compound  space group  case  measured  method  remark  volume [Å³ per atom]
Mo1 O6 Ta3  R3, #146  -  -  r²SCAN+D3(BJ)  -  11.2
Cu1 Mg4 Pd1  I422, #97  -  -  BEEF-vdW  -  19.0
NiPd2Cu3P6  R-3  -  -  HSE06  -  14.6
Hg1 Mg3 Se2 Te2  Cmm2, #35  -  -  r2SCAN  -  30.5
hawleyite (CdS)  -  -  volume = 24.81 Å³/atom (diffraction)  PBEsol+D4  -  24.2
MgZn3O2S2  Pmm2  -  -  LDA  -  12.9
Hf2 Pd1 Si2  Immm, #71  at 1.5 GPa  -  r²SCAN-L  -  16.4
Au1 C1 Mn1 Sc2  P4/mmm, #123  at 4 GPa  -  HSE06  not the ground state  15.9
RbYSnBr6  P312  -  -  r2SCAN  -  40.2
TaCu  Pnma  -  -  PET-OMat-S (machine-learned potential)  -  15.1
W2CrSe4Te2  P3m1  -2.4% uniaxial strain along [0001]  -  r²SCAN+rVV10  not the ground state; doubtful  21.9
O1 S3 Si2  C2, #5  -  -  WC  -  20.0
Al1 Co1 Ni1 Rh1  Pmmm, #47  -  -  PET-OMat-S (machine-learned potential)  -  12.3
Au1 Cu1 Ge2 Sc2  P3m1, #156  -  -  PET-OMAD-S (machine-learned potential)  -  17.1
Ca2 S1 Se2 Sr1  Immm, #71  -  -  LDA  -  24.9
Ag1 Cu1 In1 Pd1  P4mm, #99  -  -  PET-OMAD-S (machine-learned potential)  -  15.9